Calculated properties

compound & space group & system & measured & functional & remark & result \\
\hline
Zn$_{2}$Mg$_{3}$O$_{5}$ & C2/m & (100) slab, 4.3 Å thick layer & - & HSE06+D4 & - & calculated smallest direct gap 0.619 eV \\
Ga$_{2}$TeSe & Cm & free-standing 2D crystal, number of layers: 2 & GaTe0.5Se0.5 (alloy, monoclinic, C2/m): band gap 1.8 eV (nanostructure, photoluminescence) & HSE06@PBE & - & calculated smallest direct gap 1.945 eV \\
SnSiC2 & P63mc & (11-20) surface, 8.4 Å film & - & PBEsol & - & ionization energy 4.76 eV \\
SnGeS$_{2}$Se$_{2}$ & P2$_{1}$/m & - & - & PBE+D3(BJ) & doubtful & mean electron mass 0.36 m_e \\
TaTiSi$_{2}$ & R-3m & $\mathrm{Ti_{Ta}}^{0}$, 28-site supercell & - & PBE & - & density of states within about 0.4 eV of the Fermi level 0.546 states/eV per atom \\
ZrTiSi2 & P21/m & Zn substituting for Si (next to 2 Si, 4 Ti and 3 Zr), under +1% of biaxial strain in the (100) plane (on the ordered crystal's own axes), 12.5% Zn & - & PBE & - & density of states within about 0.4 eV of the Fermi level 0.486 states/eV per atom \\
NiAg & - & (110) film, about 8 Å thick, with Li for the outermost Ag & - & PBEsol & - & density of states within about 0.2 eV of the Fermi level 1.290 states/eV per atom; spin polarisation near the Fermi level -67.62 %; largest spin moment on one atom 0.381 μB \\
SnSi4Ge5 & Cm & neutral Si-on-Ge antisite (site 3 of 5), 30-atom cell & - & PBEsol & doubtful: the k-points may have missed a band edge, or a crossing of bands & calculated widest gap near the Fermi level 0.296 eV; calculated gap between filled and empty levels 0.296 eV \\
Ga$_{3}$SbS$_{4}$ & I4/mmm & (100) slab, 13.5 Å thick layer & - & LDA & - & density of states within about 0.2 eV of the Fermi level 0.371 states/eV per atom \\
ZnCdTe$_{2}$ & P3m1 & $\mathrm{Tl_{Cd}}$, 1 of 9 replaced & - & LDA & - & calculated gap between filled and empty levels 0.000 eV \\
Al$_{3}$Ga$_{2}$Sb$_{5}$ & C2 & (100) slab, 9.7 Å thick layer & - & r²SCAN+rVV10 & doubtful: it includes the strain energy of another functional's geometry & surface energy 1.06 J/m2 \\
MoSTe & R3m & $\mathrm{As_{S}}$, 25% As-doped & - & rVV10 & - & calculated gap between filled and empty levels 0.000 eV \\